crystal & space group & system & functional & result & lab value \\
\hline
hexagonal Zr$_{2}$SbP & P6$_{3}$/mmc & - & DFT (r2SCAN) & unscreened plasma frequency ω$_{p}$ from the r²SCAN functional 2.51 eV; r2SCAN resistivity of a square wire of width 8 nm at 300 K 65.7 uOhm cm; ρ$_{ph}$(77 K) from Ziman's formula with r2SCAN 3.96 uOhm cm; temperature coefficient of the phonon-limited resistivity at 300 K in r2SCAN 0.38 % per K; electron transport lifetime τ$_{tr}$ at 300 K (Drude model, r2SCAN) 25.7 fs; electrical resistivity anisotropy ratio (max/min) 1.10 & - \\
chalcopyrite CdSnP2 & I-42d & - & DFT (r2SCAN) & net spin moment 0.0 μ_B/atom & - \\
Cu2Nb8O21 & C2/m & - & r2SCAN+rVV10 & volume 11 Å³/atom & volume 10.94 Å³/atom (223 K, diffraction) \\
tetragonal Mo$_{5}$NiGe$_{2}$ & I4/mcm & - & DFT-PBEsol & net spin moment 0.0 μ_B/atom & - \\
tetragonal La$_{10}$Dy$_{2}$Al$_{3}$Sn & P4/mmm & - & linear response in r2SCAN & total EPC strength 1.77 & - \\
LiH4Cl5 & I-4 & - & DFT (r2SCAN) & volume 19 Å³/atom & - \\
trigonal CaZn$_{2}$P$_{2}$ & P$\bar{3}$m1 & - & hybrid DFT (HSE06) & calculated smallest direct band-gap energy E$_{g}$,dir 1.93 eV & - \\
trigonal TaAs$_{2}$S$_{2}$ & P3m1 & - & r2SCAN+D3 & formation enthalpy -0.7 eV/atom & - \\
H-LaBO3 & P21/m & temperature: 300 & Boltzmann equation in PET-MAD, on a structure that the potential relaxed and DFT didn't & direction-averaged lattice thermal conductivity at 300 K from the phonon BTE with a machine-learning interatomic potential 1.88 W/mK; κ$_{L}$ along the highest-κ$_{L}$ direction (BTE, MLIP, 300 K) 2.49 W/mK; MLIP-BTE phonon thermal conductivity at 300 K, minimised over all directions 1.29 W/mK; lattice thermal conductivity anisotropy ratio κ$_{max}$/κ$_{min}$ at 300 K (BTE, machine-learned potential) 1.92; mean lattice contribution to the thermal conductivity at 300 K with all elements monoisotopic (Boltzmann equation, machine-learnt potential) 1.90 W/mK; mean relative phonon linewidth at 300 K (BTE, machine-learning potential) 7.6 % & - \\
tetragonal CuHgSe$_{2}$ & P$\bar{4}$m2 & - & linear response in PBEsol & total EPC strength 0.57 & - \\
orthorhombic Sr$_{2}$ZnAs$_{2}$ & Ibam & - & r2SCAN+rVV10 & calculated smallest direct band-gap energy E$_{g}$,dir 1.14 eV & - \\
tetragonal RbIr$_{4}$Ge$_{3}$ & P4/mmm & - & DFT (r2SCAN) & theoretical density 11.01 g/cm3; energy above the convex hull of competing phases 108 meV atom⁻¹; cohesion energy 5.30 eV/atom; D(E$_{F}$) 0.27 per eV per atom & - \\
KAlSiS4 & I-4 & - & DFT (LDA) & volume 23 Å³/atom & - \\
rhombohedral CaAlCH & R$\bar{3}$m & - & DFT (r2SCAN) & volume 13 Å³/atom & - \\
tetragonal Cs$_{2}$PbF$_{4}$ & I4/mmm & - & DD-r2SCANH with spin-orbit coupling & calculated band-gap energy 5.8 eV & - \\
wurtz-stannite Ag$_{2}$CdSnS$_{4}$ & - & - & r2SCAN+rVV10 & net spin moment 0.0 μ_B/atom & - \\